First-principles data

* ordered Sr0.5Ca0.5O in R-3m, #166, 2 + 2 superlattice: MACE-MPA-0+D3(BJ) (machine-learned potential) cell volume per atom 15.4 Å3/atom
* LaYN2 (lanthanum yttrium nitride) in P4/nmm, #129, 4 + 4 superlattice: DFT-r2SCAN cell volume per atom 16.7 Å3/atom
* AgNiIn2 in P-6m2: MACE-MPA-0 (machine-learned potential) cell volume per atom 19.0 Å3/atom
* ScRh2NiB (scandium rhodium nickel boride) in P4/mmm, #123: DFT-PBEsol cell volume per atom 12.8 Å3/atom
* ordered CdTe0.5S0.5Se2 in C2/m, #12, 2 + 2 superlattice: SevenNet-0 (machine-learned potential) cell volume per atom 26.0 Å3/atom
* SrAuSnPb intermetallic in C2/m, #12, 2 + 2 superlattice: DFT-PBEsol cell volume per atom 28.4 Å3/atom
* LiScS2 (lithium scandium sulfide) in P3m1, #156: DFT-r2SCAN cell volume per atom 18.2 Å3/atom
* ordered HfSnS3.5Te0.5 in Cm, #8: r2SCAN+D3(BJ) cell volume per atom 24.1 Å3/atom
* Fe3Si (iron silicide) in Pm-3n, #223: DFT-PBEsol cell volume per atom 10.9 Å3/atom; vs observed: Fe3Si (Fm-3m): volume = 11.34 Å³/atom (diffraction)
* CuO in P42/mmc: DFT-HSE06 cell volume per atom 10.9 Å3/atom; vs observed: CuO (C2/c): volume = 10.13 Å³/atom (diffraction)
* ordered Cd0.5Hg0.5CN2 in P-3m1, #164, 3 + 3 superlattice: DFT-HSE06 cell volume per atom 13.7 Å3/atom
* Co4NiPt intermetallic in Pmn2_1, #31, 2 + 2 superlattice: DFT-PBEsol cell volume per atom 11.3 Å3/atom
* ordered MgSn0.5Si0.5N2 in Cm, #8, 1 + 1 superlattice: PET-OMAD-S+D3(BJ) (machine-learned potential) cell volume per atom 12.1 Å3/atom
* rock salt ZnO in Fm-3m, #225: r2SCAN-L cell volume per atom 9.9 Å3/atom; vs observed: ZnO (P63mc): volume = 11.90 Å³/atom (293 K, diffraction)
* Zr8MnNi intermetallic in C2/m, #12, 1 + 1 superlattice: BEEF-vdW cell volume per atom 20.5 Å3/atom
* ZnCd5S2Te4 in P3m1, #156: PET-OMat-S+D3(BJ) (machine-learned potential) cell volume per atom 30.3 Å3/atom